Simulation summary

- 3R-molybdenum disulfide in R3m, shear strain of +2.4% between the [11̄00] and [0001] directions: HSE06+D3 (remark: without LO-TO splitting) highest phonon wavenumber at q = 0 (without LO–TO splitting) 495 1/cm [measured: unstrained MoS2 (P63/mmc): highest zone-centre phonon = 470 cm⁻¹ (300 K, infrared reflectivity)]
- AuPtLa₂ in P4/mmm: HISS (remark: without LO-TO splitting) highest phonon wavenumber at q = 0 (without LO–TO splitting) 135 1/cm
- ordered PbSnSeS₀.₅Te₀.₅ in Cm: GGA-PBEsol (remark: without LO-TO splitting) highest phonon wavenumber at q = 0 (without LO–TO splitting) 166 1/cm
- YPb2 in Cmcm, -1.5% biaxial strain in the (100) plane: GGA-PBEsol (remark: without LO-TO splitting) highest phonon wavenumber at q = 0 (without LO–TO splitting) 156 1/cm
- Ga4AlN4As in I-4m2: r2SCAN meta-GGA (remark: without LO-TO splitting) highest phonon wavenumber at q = 0 (without LO–TO splitting) 676 1/cm
- SrAsH in P2₁/m, under biaxial strain of +0.8% in the (010) plane: GGA-PBEsol (remark: without LO-TO splitting) highest phonon wavenumber at q = 0 (without LO–TO splitting) 1870 1/cm
- Al₅RhW₄ in P4/m: PET-OMAD-S (machine-learned potential) (remark: without LO-TO splitting) highest phonon wavenumber at q = 0 (without LO–TO splitting) 389 1/cm
- Co₉TiTa₂ in P3̄m1, under biaxial strain of -1.5% in the (0001) plane: PET-MAD-S 1.6 (machine-learned potential) (remark: without LO-TO splitting) highest phonon wavenumber at q = 0 (without LO–TO splitting) 302 1/cm
- B19 PtV, +1.6% strain along [010], no Poisson relaxation: MEAM (force field) (remark: without LO-TO splitting) highest phonon wavenumber at q = 0 (without LO–TO splitting) 393 1/cm
- Ca₂SrO₃ in P3̄m1, at 12 GPa: DFT-LDA (remark: without LO-TO splitting) highest phonon wavenumber at q = 0 (without LO–TO splitting) 557 1/cm
- PtS in P42/mmc: optB86b-vdW (remark: without LO-TO splitting) highest phonon wavenumber at q = 0 (without LO–TO splitting) 461 1/cm
- MoRh2 in P63/mmc: SevenNet-0 (machine-learned potential) (remark: without LO-TO splitting) highest phonon wavenumber at q = 0 (without LO–TO splitting) 201 1/cm
- AlB₂P₃ in P3m1, at 12 GPa: GGA-PBEsol (remark: without LO-TO splitting) highest phonon wavenumber at q = 0 (without LO–TO splitting) 791 1/cm
- ordered MgS₀.₈Te₀.₂ in R3m: MACE-MPA-0+D3(BJ) (machine-learned potential) (remark: without LO-TO splitting) highest phonon wavenumber at q = 0 (without LO–TO splitting) 392 1/cm
- BaGe₂Te₃ in P3̄m1: HSE06 hybrid DFT (remark: without LO-TO splitting) highest phonon wavenumber at q = 0 (without LO–TO splitting) 160 1/cm
- CsRbK2Br4 in P2/m, on the lattice of CsRbK2Cl4: r2SCAN meta-GGA (remark: without LO-TO splitting) highest phonon wavenumber at q = 0 (without LO–TO splitting) 163 1/cm
- MoPdNi4 in F-43m: PET-OMat-S (machine-learned potential) (remark: without LO-TO splitting) highest phonon wavenumber at q = 0 (without LO–TO splitting) 432 1/cm
- BiSBr (bismuth sulfobromide) in P2₁/m: r2SCAN+D3(BJ) (remark: without LO-TO splitting) highest phonon wavenumber at q = 0 (without LO–TO splitting) 266 1/cm [measured: BiSBr (Pnma): highest zone-centre phonon = 287 cm⁻¹ (at room temperature, by Raman spectroscopy, on crystals)]
- ordered Ge₀.₆₂₅Si₀.₃₇₅ in Cm, under biaxial strain of +2% in the (010) plane: HSE06 hybrid DFT (remark: without LO-TO splitting) highest phonon wavenumber at q = 0 (without LO–TO splitting) 406 1/cm
- ordered AgGaS₁.₅Te₀.₅ in C2, under biaxial strain of +3% in the (001) plane: GGA-PBEsol (remark: without LO-TO splitting) highest phonon wavenumber at q = 0 (without LO–TO splitting) 315 1/cm
- SrCo2Pb2 in I4/mmm: SevenNet-0 (machine-learned potential) (remark: doubtful: it relaxed to a cell whose proportions differ from the given one's by over 8%; without LO-TO splitting) highest phonon wavenumber at q = 0 (without LO–TO splitting) 182 1/cm
- CoHf₂ in I4/mcm: PET-OMat-S (machine-learned potential) (remark: without LO-TO splitting) highest phonon wavenumber at q = 0 (without LO–TO splitting) 205 1/cm
- Ge₂Si₃C₃ in P3m1, shear strain of +3% between the [112̄0] and [11̄00] directions: r2SCAN meta-GGA (remark: without LO-TO splitting) highest phonon wavenumber at q = 0 (without LO–TO splitting) 810 1/cm
- Ga₂CuAgO₄ in P6̄m2, at 1.5 GPa: GGA-PBEsol (remark: without LO-TO splitting) highest phonon wavenumber at q = 0 (without LO–TO splitting) 734 1/cm
- CaRbCsCl₄ in I4mm, under biaxial strain of +1.2% in the (001) plane: GGA-PBEsol (remark: without LO-TO splitting) highest phonon wavenumber at q = 0 (without LO–TO splitting) 266 1/cm
- In3Ga2Al2Sb7 in I-4m2: GGA-PBEsol (remark: without LO-TO splitting) highest phonon wavenumber at q = 0 (without LO–TO splitting) 315 1/cm
- AlPS₄ (aluminum thiophosphate) in I4̄: GGA-PBEsol (remark: without LO-TO splitting) highest phonon wavenumber at q = 0 (without LO–TO splitting) 541 1/cm
- ordered Zn₀.₅Hg₀.₅Se in P3m1: SOGGA11 (remark: without LO-TO splitting) highest phonon wavenumber at q = 0 (without LO–TO splitting) 223 1/cm
- SnAu in P6/mmm: HSE03 (remark: doubtful: it relaxed to a cell whose proportions differ from the given one's by over 8%; without LO-TO splitting) highest phonon wavenumber at q = 0 (without LO–TO splitting) 125 1/cm
- InSbS₃ in C2/m, under biaxial strain of +0.5% in the (100) plane: PET-MAD-S 1.6+D3(BJ) (machine-learned potential) (remark: without LO-TO splitting) highest phonon wavenumber at q = 0 (without LO–TO splitting) 320 1/cm
- Co₂Ru₃Mo in P6̄m2: SevenNet-0 (machine-learned potential) (remark: without LO-TO splitting) highest phonon wavenumber at q = 0 (without LO–TO splitting) 319 1/cm
- N₂H₈AtCl in F4̄3m, at 6 GPa: GGA-PBEsol (remark: doubtful: two programs disagree under PBEsol; without LO-TO splitting) highest phonon wavenumber at q = 0 (without LO–TO splitting) 3086 1/cm